DFT results

Na2MgCl2Br2 in Cmmm
functional: rMS-RPBEl
calculated band gap: 5.59 eV

Au3Pd4, slab model of the (001) surface, around 10 Å thick, {110} surface in the parent cubic setting
functional: OFR2
calculated band gap: 0.00 eV

tetragonal Fe2NpSi2 in I4/mmm
functional: N12
calculated band gap: 0.00 eV

Pd4Au3In2 in C2/m, (100) surface, 8.3 Å film
functional: HSE06
calculated band gap: 0.00 eV

Cd4SSe2Te in Amm2
functional: HSE06
calculated band gap: 1.07 eV

hexagonal zirconium diselenide in P-6m2
functional: LDA
remark: doubtful: the gap is so narrow that the bands may be crossed or inverted
calculated band gap: 0.07 eV
experiment: ZrSe2 (P-3m1): band gap 1.18 eV

monoclinic BiTi2Sb in P21
functional: r2SCAN
calculated band gap: 0.00 eV

orthorhombic HfCu2BaSe4(001) surface in I222, 12.7 Å slab
functional: HSE06
calculated band gap: 2.64 eV